In experiments on bulk LaScO3 (Pnma), the band gap is 6.0 eV (onset of optical conductivity).
Task: estimate the DFT (r2SCAN) result for the (001) surface of LaScO3 (space group P21/m) (6.4 Å film).
Answer: calculated band gap 3.9 eV

Task: estimate the optB88-vdW result for monoclinic GaIn2BSb4 (space group Pm, monoclinic) (remark: doubtful: it includes the strain energy of another functional's geometry).
Answer: mixing energy relative to InBSb2 and InGaSb2 in the P3m1 structure -0.659 meV per atom

Q: What does mBEEF give for orthorhombic Sr2RbCsCl6 (space group Cmmm, orthorhombic)?
A: The volume is 36 Å³/atom.

Q: What does DFT (PBEsol) give for orthorhombic Ni2Co5Rh (space group Pmmn, orthorhombic)?
A: The volume is 11 Å³/atom.

Task: estimate the GAM result for the orthorhombic Cd2MgTe3(110) surface (space group Cmc21, orthorhombic) (film thickness 4.5 Å).
Answer: calculated band gap 2.3 eV

Task: estimate the TASK result for the monoclinic ZrAg2Sr2S5(010) surface (space group C2/m, monoclinic) (film thickness 3.9 Å).
Answer: conduction band minimum below the vacuum level 2.0 eV

Q: What does DFT (PBEsol) give for the monoclinic Pd2Eu5(100) surface (space group C2/c, monoclinic) (film thickness 8.2 Å)?
A: The work function is 2.5 eV.

Task: estimate the hybrid DFT (HSE06) result for the monoclinic TiRb2Br4I2(001) surface (space group C2/m, monoclinic) (film thickness 12.4 Å).
Answer: calculated minimum direct band gap 2.413 eV

Q: What does HSE12s give for the tetragonal MoB(100) surface (film thickness 4.7 Å) (remark: doubtful: it includes the strain energy of another functional's geometry)?
A: The specific surface energy is 4.1 J/m^2.

Task: estimate the DFT (PBEsol) result for trigonal Cd3MgS3Se (space group P3m1, trigonal).
Answer: calculated minimum direct band gap 0.999 eV

Q: What does hybrid DFT (HSE06) give for chromium-site lead (Pb_Cr) in cubic Cr3Ge (space group Pm-3n, cubic) (substitution level 1/24)?
A: The electronic density of states near the Fermi level (within about 0.4 eV) is 0.529 states/eV per atom.

Task: estimate the TM result for a neutral Ag vacancy (site 1 of 5) in Ag12InAl3 (space group P4/mmm) (32-atom cell).
Answer: electronic density of states near the Fermi level (within about 0.4 eV) 0.329 states/eV per atom

Task: estimate the hybrid DFT (HSE06) result for the trigonal Ga2Cu2ScMg(11-20) surface (space group P-3m1, trigonal) (film thickness 6.4 Å).
Answer: calculated band gap 0.0 eV

Q: What does BEEF-vdW give for copper-site lithium (Li_Cu) (next to 8 In and 2 Ni) in orthorhombic In8Cu2AgNi (space group C222, orthorhombic) (substitution level 1/6)?
A: The electronic density of states near the Fermi level (within about 0.4 eV) is 0.398 states/eV per atom.

Q: What does rVV10 give for TaWV2S8 (space group Pmm2)?
A: The electronic density of states near the Fermi level (within about 0.4 eV) is 0.471 states/eV per atom, the spin polarisation near the Fermi level is -11.71 % and the maximum spin magnetic moment on a single atom is 1.035 Bohr magnetons.

Q: What does DFT (PBEsol) give for tellurium-site antimony (Sb_Te) (site 3 of 7) in monoclinic ZnCd7SeTe7 (space group Cm, monoclinic) (substitution level 1/21) (remark: doubtful: the moment doesn't fit the electron count, so bands are partly filled on this k-mesh)?
A: The net spin magnetisation per cell is 0.545 Bohr magnetons and the maximum spin magnetic moment on a single atom is 0.091 Bohr magnetons.

Task: estimate the HISS result for monoclinic Zn5HgSeTe5 (space group Cm, monoclinic).
Answer: calculated max. energy gap near EF 1.826 eV and calculated electronic gap between occupied and empty levels 1.826 eV

Task: estimate the hybrid DFT (HSE06) result for the trigonal AlGeO3(10-10) surface (space group P-31m, trigonal) (film thickness 8.4 Å).
Answer: calculated band gap 4.6 eV

Task: estimate the DFT (PBEsol) result for selenium-site arsenic (As_Se) in rhombohedral CuGePSe (space group R3m, rhombohedral) (substitution level 1/13).
Answer: energy of substitution 0.9 eV

Q: What does r²SCAN+D4 give for hexagonal ZnRbP (space group P63/mmc, hexagonal)?
A: The volume is 26 Å³/atom.

Q: What does hybrid DFT (HSE06) give for the orthorhombic Zn4La(100) surface (space group Cmcm, orthorhombic) (film thickness 9.4 Å) (remark: doubtful: it includes the strain energy of another functional's geometry)?
A: The specific surface energy is 1.0 J/m^2.

Q: What does MGGAC give for the orthorhombic ZnIr3(100) surface (space group Imm2, orthorhombic) (film thickness 5.4 Å)?
A: The work function is 4.9 eV.

Task: estimate the r²SCAN+SOC result for tetragonal Sc2PSb (space group P4/mmm, tetragonal).
Answer: volume 22 Å³/atom

Task: estimate the BEEF-vdW result for barium-site strontium (Sr_Ba) in tetragonal RuTiBa2O6 (space group I4/mmm, tetragonal) (substitution level 1/6).
Answer: electronic density of states near the Fermi level (within about 0.4 eV) 0.274 states/eV per atom, spin polarisation near the Fermi level -66.64 %, net spin magnetisation per cell 6.001 Bohr magnetons and maximum spin magnetic moment on a single atom 1.371 Bohr magnetons